First-principles data

- FrFeF6 (R-3m): DFT-HSE06 calculated energy gap 4.12 eV
- Pb5ZnS3Se3 (R3): DFT-HSE06 calculated energy gap 1.27 eV
- MgCN2 (magnesium cyanamide) (R-3m), (0001) biaxial strain, ε = -1%: GW (G0W0 from PBEsol) calculated energy gap 6.14 eV
- akimotoite (magnesium metasilicate) (R-3), sheared by +6.75% between the [11-20] and [0001] axes: DFT-r2SCAN calculated energy gap 6.98 eV; vs observed: unstrained MgSiO3 (enstatite, Pbca): band gap 8.8 eV (300 K, normal-incidence specular reflectance)
- LiO (P-6m2), at 8 GPa: GLLB-SC calculated energy gap 3.54 eV; vs observed: LiO (P63/mmc) at ambient pressure: optical gap 3.0 eV (powder, 295 K, UV/Vis diffuse reflectance)
- ZnTiO3 (zinc metatitanate) (Cmc21), ε_[010] = +3%, uniaxial: PBEsol+U calculated energy gap 2.49 eV; vs observed: unstrained ZnTiO3 (R-3): band gap 3.1 eV
- SrIrGe2 (R-3m): HISS+SOC calculated energy gap 0.00 eV
- TaCoGe (P4/nmm), ε_[001] = +0.75%, uniaxial: DFT-r2SCAN calculated energy gap 0.00 eV
- MgPt2In (P4/mmm): DFT-HSE06 calculated energy gap 0.00 eV
- TaAgAl (Imma): DFT-HSE06 calculated energy gap 0.00 eV
- KLuSe2 (P-3m1): DFT-HSE06 calculated energy gap 2.92 eV
- ordered GeS0.5Te0.5 (Cm), (100) biaxial strain, ε = +1.5%: DFT-HSE06 calculated energy gap 1.02 eV
- AgGaSe2 (silver gallium selenide) (P-4m2), same cell size and shape as AgAlSe2: DFT-HSE06 calculated energy gap 0.97 eV; vs observed: unstrained AgGaSe2 (I-42d): band gap 1.83 eV
- MgZnCdO3 (P1): DFT-r2SCAN calculated energy gap 1.40 eV
- KNaSrSn (F-43m), same cell size and shape as KNaCaSn: TASK calculated energy gap 2.14 eV
- KNa2POS3 (Cm), +1.5% biaxial strain in the (001) plane: DFT-r2SCAN calculated energy gap 3.61 eV